Within DFT (r2SCAN), CaMnAs2 (Imm2) is found to have a largest atomic moment of 3.83 μB and a magnetisation of 0.00 T. Within r²SCAN+U, Ni3CoO4 (I4/mmm) is found to have a largest atomic moment of 2.58 μB, a magnetisation of 0.00 T and a lead of parallel spins over the best other order of -98 meV per magnetic atom. Within DFT (r2SCAN), Mn3Fe6Al3C2 (P4/mmm) (remark: the magnetic order is undecided) is found to have a largest atomic moment of 2.71 μB, a magnetisation of 0.91 T, a size of the spin polarisation at Fermi level of 32 % and a lead of parallel spins over the best other order of -6 meV per magnetic atom. Within DFT (r2SCAN), Sr2FeRhO4 (I4/mmm) is found to have a largest atomic moment of 3.41 μB, a magnetisation of 0.54 T, a size of the spin polarisation at Fermi level of 90 % and a lead of parallel spins over the best other order of 18 meV per magnetic atom. Within DFT (r2SCAN), TbZn (Pm-3m) (remark: 4f moments left out) is found to have a largest atomic moment of 0.08 μB, a magnetisation of 0.05 T and a size of the spin polarisation at Fermi level of 11 %. In the lab, it shows a saturation moment per atom of 4.18 μB (CsCl type). Within DFT (r2SCAN), ZrFeSi (Pnma) is found to have a largest atomic moment of 2.35 μB, a magnetisation of 0.51 T, a size of the spin polarisation at Fermi level of 45 % and a lead of parallel spins over the best other order of 26 meV per magnetic atom. LiCu5Be(BF4)F12 (P1) was studied in r²SCAN+rVV10, where its largest atomic moment equals 0.76 μB, its magnetisation equals 0.00 T and its lead of parallel spins over the best other order equals -10.6 meV per magnetic atom. Tc2FeP4 (Cm) was studied in DFT (r2SCAN), where its largest atomic moment equals 1.24 μB, its magnetisation equals 0.00 T, its size of the spin polarisation at Fermi level equals 0.0 % and its lead of parallel spins over the best other order equals -6 meV per magnetic atom. Li6BaZn2 (P-3m1) was studied in DFT (r2SCAN), where its largest atomic moment equals 0.10 μB, its magnetisation equals 0.01 T, its size of the spin polarisation at Fermi level equals 3 % and its lead of parallel spins over the best other order equals 36 meV per magnetic atom. Y2RuSi2 (C2/m) was studied in DFT (r2SCAN), where its largest atomic moment equals 0.09 μB, its magnetisation equals 0.03 T, its size of the spin polarisation at Fermi level equals 45 % and its lead of parallel spins over the best other order equals 6 meV per magnetic atom. RbCoP (P4/nmm) was studied in r²SCAN+rVV10 (remark: the magnetic order is undecided), where its largest atomic moment equals 0.35 μB, its magnetisation equals 0.05 T, its size of the spin polarisation at Fermi level equals 33 % and its lead of parallel spins over the best other order equals 0.0 meV per magnetic atom. silver chromium diselenide (R3m) was studied in r²SCAN+rVV10, where its largest atomic moment equals 2.91 μB, its magnetisation equals 0.00 T and its lead of parallel spins over the best other order equals -2 meV per magnetic atom. As measured, it has an ordered moment of 2.55 μB (for Cr, powder neutron diffraction) and a saturation moment per atom of 0.7 μB (hexagonal delafossite-type, polar R3m, single crystal, in a saturating field, pulsed-field magnetization). MnRh3P (P4/nmm) was studied in DFT (r2SCAN), where its largest atomic moment equals 3.75 μB, its magnetisation equals 0.00 T, its size of the spin polarisation at Fermi level equals 0.0 % and its lead of parallel spins over the best other order equals -213 meV per magnetic atom. PrRh2Hg2Tl5 (Amm2) was studied in r²SCAN+rVV10 (remark: 4f moments left out; the magnetic order is undecided), where its largest atomic moment equals 0.23 μB, its magnetisation equals 0.02 T, its size of the spin polarisation at Fermi level equals 0.0 % and its lead of parallel spins over the best other order equals 0.1 meV per magnetic atom. FeAlO2(OH)2 (Pm) was studied in r²SCAN+rVV10, where its largest atomic moment equals 3.83 μB, its magnetisation equals 0.00 T and its lead of parallel spins over the best other order equals -53 meV per magnetic atom. LaCo4B4 (P42/n) was studied in DFT (r2SCAN), where its largest atomic moment equals 0.81 μB, its magnetisation equals 0.36 T, its size of the spin polarisation at Fermi level equals 91 % and its lead of parallel spins over the best other order equals 18 meV per magnetic atom.